DFT (PBEsol) predicts that Pb5SSe2Te2 (space group R3m) has a softest optical mode frequency at q = 0 (negative if unstable) of 28.33 1/cm. r2SCAN meta-GGA predicts that CaIrCuZn (space group R3m) has a stiffness matrix element C13 of 18.86 GPa, a stiffness matrix element C33 of 98.34 GPa, a stiffness matrix element C44 of 13.84 GPa, a Poisson's ratio from the Hill-averaged bulk and shear moduli of 0.312, an aggregate compressional wave velocity VP of 3.855 km/s and a vt (polycrystal) of 2.013 km/s. HSE06 hybrid DFT gives MgZnSeS (space group P1) (+2.4% isotropic strain within the (001) plane) a calculated minimum direct band gap of 2.850 eV. PET-MAD-S 1.6 (machine-learned potential) gives ScRh3B2 (space group P6/mmm) a bulk elastic modulus of 219 GPa. DFT (PBEsol) predicts that PbCdSTe (space group Cm) has a softest optical mode frequency at q = 0 (negative if unstable) of 30.87 1/cm. r2SCAN meta-GGA predicts that Ag3Si2 (space group R-3m) has a theoretical density of 7.707 g/cm3, an average nearest-neighbour interatomic distance of 2.733 Å, a unit cell dimension a of 2.930 Å, a c-axis lattice parameter of 33.01 Å and an average Ag-site bond length (12 nearest neighbors) of 2.864 Å. PET-OMat-S (machine-learned potential) predicts that TiHfGe (space group P4/nmm) has a stiffness matrix element C11 of 113.5 GPa, a stiffness matrix element C12 of 121.0 GPa, a stiffness matrix element C13 of 92.50 GPa, a stiffness matrix element C33 of 212.5 GPa and a stiffness matrix element C44 of 39.64 GPa. HSE06 hybrid DFT gives BaLi2Se2 (space group I4/mmm) a calculated Eg of 2.57 eV. HSE06+D3 predicts that phosphonium bromide (PH4Br) (space group P4/nmm) (shear strain of +3% between the [100] and [001] directions) has an average nearest-neighbour interatomic distance of 1.595 Å, a minimum distance from Br to its nearest neighbors of 2.568 Å and a longest Br bond length in the first coordination shell of 2.684 Å. r2SCAN meta-GGA gives AuZnIn2 (space group P63/mmc) a ΔEf of -0.07 eV per atom. DFT (PBEsol) gives GaAlB2P4 (space group Amm2) a bulk elastic modulus of 117 GPa. MS-PBEl gives Mg2Zn2S3Te (space group Amm2) (-3.6% axial strain in the [010] direction) a mean atomic volume of 23.5 Å3/atom. MS1 predicts that Ga7AsSb6 (space group R3m) has a DOS within ~0.4 eV of EF of 0.046 states/eV per atom. WC gives L12 PtNi3 (space group Pm-3m) (+0.5% isotropic strain within the (001) plane) a calculated Eg of 0.00 eV. DFT (PBEsol) predicts that Ga2Al3P4As (space group Imm2) has a static εr of 11.6. HSE06 hybrid DFT predicts that TiZr5C3 (space group R3) has a ΔEf of -0.71 eV per atom. r2SCAN meta-GGA predicts that MoSiB4 (space group P6/mmm) (on the lattice of MoAlB4) has a ρ0λ along c of 7.957 10⁻¹⁶ Ω m². mTASK gives BaSe3 (space group Cmcm) a me* of 0.54 m_e. HSE03 predicts that PdPt3Te4 (space group C2/m) has a calculated Eg of 0.00 eV. PET-OMat-S (machine-learned potential) predicts that ordered GeS0.8Se0.2 (space group C2/m) has a mean atomic volume of 20.7 Å3/atom. PET-OMAD-S (machine-learned potential) predicts that LaAgPdAu (space group Pmmm) (remark: doubtful: it relaxed to a cell whose proportions differ from the given one's by over 8%) has a ΔEf of -0.41 eV per atom. r2SCAN meta-GGA predicts that ordered Sn0.5Si0.5O2 (space group Cmmm) (+1% axial strain in the [001] direction) has a calculated Eg of 2.94 eV. DFT-LDA gives Ti3W3Al2C4 (space group P3m1) a DOS within ~0.4 eV of EF of 0.388 states/eV per atom. GAM predicts that Ta2Cr (space group P4/nmm) has a softest optical mode frequency at q = 0 (negative if unstable) of 77.52 1/cm. r2SCAN+rVV10+SOC gives In4Sn4Bi3Sb (space group P-43m) (remark: doubtful) a DOS within ~0.4 eV of EF of 0.430 states/eV per atom. Experiment gives CaAl2Si2O8 (P-1) a volume of 12.85 Å³/atom (diffraction). r2SCAN meta-GGA predicts that CAS2 (CaAl2Si2O8) (space group P-3) has a mean atomic volume of 12.8 Å3/atom. r2SCAN meta-GGA gives WRh3 (space group P63/mmc) a DOS within ~0.2 eV of EF of 0.722 states/eV per atom. DFT (PBEsol) predicts that Hf2Ti2CN3 (space group Pmmm) has a bulk elastic modulus of 276 GPa. MS2 predicts that Ta2CN (space group Cmc21) has a mean atomic volume of 11.0 Å3/atom. DFT (PBEsol) gives strontium metaphosphate (SrP2O6) (space group P-31m) (remark: without LO-TO splitting) a top zone-centre optical mode of 900 1/cm. HSE06 hybrid DFT gives MoMnFeAl (space group P4mm) (+3.6% biaxial strain in the (100) plane, other dimensions held) a DOS within ~0.2 eV of EF of 0.200 states/eV per atom, an average Fermi velocity of 3.899 10⁵ m/s, a ΔE vs. the undeformed cell of 51.37 meV per atom and a ⟨σ∥⟩ (tension positive) of 16.95 GPa. SevenNet-0 (machine-learned potential) predicts that GeSbO2I (space group I4mm) (remark: without LO-TO splitting) has a top zone-centre optical mode of 425 1/cm.